formula	symmetry	case	observed	method	volume [Å³ per atom]
Ni2BeH	I-4m2	-	-	r²SCAN	7.7
DyNbN2	P63/mmc	-	-	r²SCAN	12.2
Mg2SnP2	P-3m1, No. 164	-	-	r²SCAN	21.9
Li3P2	Immm, No. 71	-	-	r²SCAN	15.2
Li5InO4	C2/m	-	-	r2SCAN+rVV10	9.0
PdTl2	I4/mcm, No. 140	-	volume = 21.58 Å³/atom (diffraction)	r²SCAN	22.5
LaZn3Ga	I4mm, No. 107	-	-	PBEsol	18.9
PmTeCl	P4/nmm	-	-	r2SCAN+rVV10	26.6
Y2PCl2	R-3m, No. 166	-	-	r2SCAN+rVV10	24.7
ordered LiBTe0.5Se1.5	C2, No. 5	-	-	r²SCAN	19.1
Be(N3)Cl	C2/m	-	-	r2SCAN+rVV10	15.6
KYTe2	R-3m, No. 166	-	-	r2SCAN+rVV10	35.0
Li4Ti11B6O12	P321, No. 150	-	-	r²SCAN	8.8
SrZnPH	P4/nmm, No. 129	-	-	HSE06	18.0
NaSnAs	P63mc, No. 186	-	-	r²SCAN	27.4
Rb2K2I	P4/nmm, No. 129	-	-	r2SCAN+rVV10	68.2
CeRu2P2	I4/mmm, No. 139	-	-	r²SCAN	16.2
Tl2HgS2	P21/c, No. 14	NSP calculation	-	r2SCAN+rVV10	27.6
KGaBr4	Ama2, No. 40	-	-	r2SCAN+rVV10	34.3
In3AsSe2S	Pmn21, No. 31	-	-	HSE06+D3	27.1
GaBr2O4(ClO2)	P21/m, No. 11	-	-	r²SCAN	18.9
NaCaPtH6	F-43m, No. 216	-	-	r²SCAN	10.3
Rh2NbIn	Fm-3m, No. 225	-	-	r²SCAN	16.3
PbAs3	R-3m, No. 166	-	-	r2SCAN+rVV10	25.7